* SiPBr (space group Ima2), uniaxial [001] strain of +3%, laterally clamped: HSE06@PBE theoretical direct gap Eg,dir 2.002 eV
* InS, two-dimensional (2D) nanosheet, in the InSe lattice: GGA-PBEsol ionisation energy 6.15 eV
* CaSc₂Sn₂ (space group P4mm): PET-OMAD-S (machine-learned potential) bulk modulus K 31 GPa
* CdI2-type HfSe₂: GGA-PBE theoretical energy gap 0.27 eV [experimental value: band gap 1.13 eV (1T octahedral layered)]
* CuAu-ordered GaAs₀.₅Sb₀.₅: AM05 theoretical energy gap 0.00 eV [experimental value: GaAs0.5Sb0.5 (alloy, F-43m): band gap 0.81 eV]
* ordered Cd₀.₂₅Mg₀.₅Zn₀.₂₅O (space group Pm), shear strain of +2.25% between the [010] and [001] directions: GGA-PBEsol direction-averaged hole mass mh (harmonic mean) 1.020 m_e, ΔE vs. the undeformed cell 0.681 meV/atom, τ 0.751 GPa
* ordered Si₀.₅Ge₀.₅ (space group P3m1): DFT-LDA elastic Debye temperature θD 468.3 K
* ordered Ga₀.₅Al₀.₅N (space group P3m1), pressure: 7.5 GPa: GGA-PBEsol theoretical direct gap Eg,dir 2.973 eV